| Crystal | Symmetry | Case | Functional | Result | observed |
|---|---|---|---|---|---|
| cubic NbAl₁₂ | Im-3 | - | DFT (PBEsol) | length of lattice vector a 7.613 angstrom; mass density 3.137 g cm⁻³; ⟨dNN⟩ 2.754 angstrom | - |
| Na3VO4 | I-42m | +2.4% biaxial strain in the (001) plane | DFT (PBEsol) | length of lattice vector a 5.119 angstrom; unit cell dimension c 9.191 angstrom; mass density 2.536 g cm⁻³; ⟨dNN⟩ 1.946 angstrom; smallest first-neighbour distance of vanadium 1.723 angstrom; distance from vanadium to the furthest atom in its first coordination sphere 1.723 angstrom | unstrained Na3VO4 (cubic): density 2.722 g/cm³ |
| monoclinic Ta₂NbCN₂ | Pm | - | DFT (PBEsol) | length of lattice vector a 5.170 angstrom; lattice parameter b 2.909 angstrom; unit cell dimension c 5.253 angstrom; mass density 11.94 g cm⁻³; ⟨dNN⟩ 2.082 angstrom; lattice angle β of the conventional cell 119.4 ° | - |
| tetragonal BaCdBiF | P4/nmm | -2% uniaxial strain along [001] | DFT (PBE) | length of lattice vector a 4.735 angstrom; unit cell dimension c 9.776 angstrom; mass density 7.238 g cm⁻³; ⟨dNN⟩ 2.876 angstrom; smallest first-neighbour distance of cadmium 3.034 angstrom; distance from cadmium to the furthest atom in its first coordination sphere 3.348 angstrom | - |
| monoclinic Pt₃Cd₃Sn₂ | Pm | - | DFT (PBEsol) | length of lattice vector a 5.711 angstrom; mass density 12.55 g cm⁻³; ⟨dNN⟩ 2.711 angstrom; lattice angle β of the conventional cell 92.51 °; smallest first-neighbour distance of tin 2.637 angstrom | - |
| W3Mo5N8 | P3m1 | +2% biaxial strain in the (0001) plane | DFT (PBE) | length of lattice vector a 5.861 angstrom; unit cell dimension c 5.624 angstrom; mass density 11.35 g cm⁻³; ⟨dNN⟩ 2.169 angstrom; smallest first-neighbour distance of nitrogen 2.157 angstrom; distance from nitrogen to the furthest atom in its first coordination sphere 2.266 angstrom | - |
| Ti2Si3C5 | R3m | +1.2% biaxial strain in the (0001) plane | DFT (r2SCAN) | length of lattice vector a 3.208 angstrom; unit cell dimension c 39.15 angstrom; mass density 3.427 g cm⁻³; ⟨dNN⟩ 1.929 angstrom; smallest first-neighbour distance of carbon 1.859 angstrom; distance from carbon to the furthest atom in its first coordination sphere 2.091 angstrom | - |
| anti-ThCr2Si2-type Er2BiO2 | I4/mmm | at 4 GPa | DFT (PBEsol) | length of lattice vector a 3.732 angstrom; unit cell dimension c 13.44 angstrom; mass density 10.21 g cm⁻³; ⟨dNN⟩ 2.433 angstrom; smallest first-neighbour distance of oxygen 2.176 angstrom; distance from oxygen to the furthest atom in its first coordination sphere 2.176 angstrom | Er2BiO2 (I4/mmm) at ambient pressure: a = 3.846, c = 13.159 Å (295 K, powder X-ray diffraction) |
| Ga5AlN6 | Cm | -2.4% uniaxial strain along [010] | DFT (PBE) | length of lattice vector a 11.86 angstrom; lattice parameter b 3.126 angstrom; unit cell dimension c 7.653 angstrom; mass density 5.570 g cm⁻³; ⟨dNN⟩ 1.936 angstrom; smallest first-neighbour distance of nitrogen 1.902 angstrom | - |
| Ga3Al3As2Sb4 | Cm | - | DFT (PBEsol) | length of lattice vector a 22.01 angstrom; lattice parameter b 4.239 angstrom; unit cell dimension c 7.341 angstrom; mass density 4.766 g cm⁻³; ⟨dNN⟩ 2.548 angstrom; lattice angle β of the conventional cell 109.4 ° | - |
| orthorhombic HfNb₃N₄ | Pmm2 | -1.5% biaxial strain in the (010) plane | DFT (PBEsol) | length of lattice vector a 2.946 angstrom; lattice parameter b 5.529 angstrom; unit cell dimension c 5.110 angstrom; mass density 10.24 g cm⁻³; ⟨dNN⟩ 2.181 angstrom; smallest first-neighbour distance of nitrogen 2.169 angstrom | - |
| monoclinic Sb₂RuAlO₆ | C2/m | at 12 GPa | DFT (PBEsol) | length of lattice vector a 5.602 angstrom; lattice parameter b 5.217 angstrom; unit cell dimension c 7.440 angstrom; mass density 7.157 g cm⁻³; ⟨dNN⟩ 1.911 angstrom; smallest first-neighbour distance of aluminum 1.798 angstrom | - |
| monoclinic SnGeSiN₄ | Pm | -2.4% biaxial strain in the (100) plane | DFT (PBEsol) | length of lattice vector a 8.194 angstrom; lattice parameter b 3.042 angstrom; unit cell dimension c 7.944 angstrom; mass density 5.201 g cm⁻³; ⟨dNN⟩ 1.804 angstrom; smallest first-neighbour distance of silicon 1.708 angstrom | - |
| ZrTiSi4 | Amm2 | +1.2% biaxial strain in the (001) plane | DFT (PBEsol) | length of lattice vector a 3.650 angstrom; lattice parameter b 3.636 angstrom; unit cell dimension c 13.88 angstrom; mass density 4.532 g cm⁻³; ⟨dNN⟩ 2.551 angstrom; smallest first-neighbour distance of silicon 2.418 angstrom | - |
| hexagonal TaWSe₂Te₂ | P-6m2 | - | rev-vdW-DF2 | length of lattice vector a 3.486 angstrom; unit cell dimension c 13.48 angstrom; mass density 9.104 g cm⁻³; ⟨dNN⟩ 2.673 angstrom; smallest first-neighbour distance of selenium 2.615 angstrom; distance from selenium to the furthest atom in its first coordination sphere 2.615 angstrom | - |
| monoclinic PtPd₂NiSi₄ | Pm | +1.5% biaxial strain in the (001) plane | DFT (PBEsol) | length of lattice vector a 5.514 angstrom; lattice parameter b 3.528 angstrom; unit cell dimension c 5.835 angstrom; mass density 8.470 g cm⁻³; ⟨dNN⟩ 2.379 angstrom; smallest first-neighbour distance of silicon 2.352 angstrom | - |